Simulation summary

LiRbO in P4/nmm, #129; r2SCAN+rVV10; V/N: 14.9 Å³/atom; vs experiment: LiRbO (Pnma): volume = 17.11 Å³/atom (diffraction)
InSbO2F4 in P21/c, #14; r2SCAN+rVV10; V/N: 12.7 Å³/atom